Calculated properties

r²SCAN+rVV10 run on α-trimagnesium dibismuthide finished: theoretical density = 5.91 g/cm^3, energy relative to the most stable decomposition products = -75 meV per atom, E_coh = 2.42 eV/atom [measured: density 5.945 g/cm³ (298 K)]
DFT-r2SCAN run on CaNb2O4 (Pmc21) finished: theoretical density = 5.46 g/cm^3, energy relative to the most stable decomposition products = 26 meV per atom, E_coh = 6.66 eV/atom
DFT-r2SCAN run on orthorhombic europium(II) titanate (Imma, no. 74) finished: volume = 11.8 A^3/atom [measured: EuTiO3 (Pm-3m): volume 11.91 Å³/atom (diffraction)]
DFT-r2SCAN run on tetragonal potassium scandium bromide (KScBr₄) (I4₁/a, no. 88) finished: theoretical density = 3.12 g/cm^3, energy relative to the most stable decomposition products = 70 meV per atom, E_coh = 3.62 eV/atom
r²SCAN+U run on KLaFeO3Cl (P4/nmm) finished: total magnetic moment per atom = 0.00 Bohr magnetons per atom
r²SCAN+U run on tetragonal barium molybdenum technetium oxide (Ba₃MoTc₂O₉) (P4/mmm, no. 123) finished: theoretical density = 7.06 g/cm^3, energy relative to the most stable decomposition products = 12 meV per atom, N(E_F) = 0.15 per eV per atom
r²SCAN+rVV10 run on monoclinic Hg₂B₂O₅ (P2₁/m, no. 11) finished: volume = 13.5 A^3/atom
DFT-HSE06 run on Hf7Ge3O20 (I41/a) finished: formation energy per atom = -3.04 eV/atom
r²SCAN+rVV10 run on tetragonal francium barium chloride (FrBaCl₃) (I4/mcm, no. 140) finished: formation energy per atom = -2.65 eV/atom
DFT-PBE run on monoclinic thulium nickel germanide (Tm₄NiGe₃) (Cm, no. 8) finished: volume = 21.5 A^3/atom
r²SCAN, on the structure from LAK run on orthorhombic sodium beryllium phosphide (NaBeP) (Pnma, no. 62) finished: ion-clamped dielectric constant from the r2SCAN meta-GGA = 7.51
DFT-r2SCAN run on monoclinic beryllium tungsten nitride (BeW₃N₆) (Pm, no. 6) finished: theoretical density = 11.54 g/cm^3, E_coh = 6.22 eV/atom
DFT-PBE run on orthorhombic potassium platinum selenide (K₂PtSe₂) (Immm, no. 71) finished: computed band gap E_g = 0.89 eV
DFT-PBE run on cubic lutetium platinum boride (LuPt₃B) (Pm-3m, no. 221) finished: formation energy per atom = -0.72 eV/atom
r²SCAN+rVV10 run on NaNiRuF6 (P312) finished: maximum local magnetic moment = 1.70 μ_B, saturation magnetisation μ_0M_s = 0.00 T, min(E_non-FM) − E_FM = -0.4 meV per magnetic atom
DFT-PBE run on orthorhombic lithium iron nitride (Li₅Fe₂N₄) (I222, no. 23) finished: volume = 9.5 A^3/atom
PBEsol, harmonic run on tetragonal sodium indium telluride (NaInTe₂) (I4/mcm, no. 140), element: Na finished: PBEsol rms displacement of Na along one axis at 298 K = 0.243 Å
DFT-PBE run on tetragonal intermetallic RbMg₄Bi₃ (P4/mmm, no. 123) finished: formation energy per atom = -0.36 eV/atom
DFT-PBE run on tetragonal potassium lanthanum hydride (KLaH₃) (P4/nmm, no. 129) finished: volume = 16.8 A^3/atom
HSEsol run on orthorhombic rubidium arsenide (RbAs) (P2₁2₁2₁, no. 19) finished: computed band gap E_g = 1.25 eV
DFT-r2SCAN run on cubic intermetallic ScNiPt₆ (Fm-3m, no. 225) finished: maximum local magnetic moment = 1.13 μ_B, magnitude of the spin polarisation P at the Fermi energy = 9 %
r²SCAN+D4 run on CuAuCl4 (P2/c) finished: volume = 23.9 A^3/atom
r²SCAN+U run on monoclinic cadmium nickel aluminum oxide (CdNiAlO₄) (C2/c, no. 15) finished: maximum local magnetic moment = 1.04 μ_B, saturation magnetisation μ_0M_s = 0.00 T, min(E_non-FM) − E_FM = -2 meV per magnetic atom
DFT-r2SCAN run on LuRu2C2 (P-3m1) finished: volume = 12.5 A^3/atom